Formula & Symmetry & Case & lab value & Functional & Result \\
\hline
Ca₄Ga₂Al intermetallic & R3̄m & - & - & HSE06 & computed band gap 0.0 eV \\
SnSi₅ (tin silicide) & P3m1 & B_{Si} center (site 1 of 10), 1/30 substitution & - & r²SCAN & lattice constant a 3.917 Å; lattice constant c 19.63 Å; mean distance from the doped site to its 4 nearest neighbours 2.245 Å; change in volume per atom -2.472 % \\
Ti₂Co intermetallic & I4/mmm & - & Ti2Co (Fd-3m): volume 12.70 Å³/atom (diffraction) & EAM (force field) & volume 15 Å³/atom \\
ordered La₂Cu₄As₂.₅P₀.₅ & C2 & - & - & PBEsol & volume 19 Å³/atom \\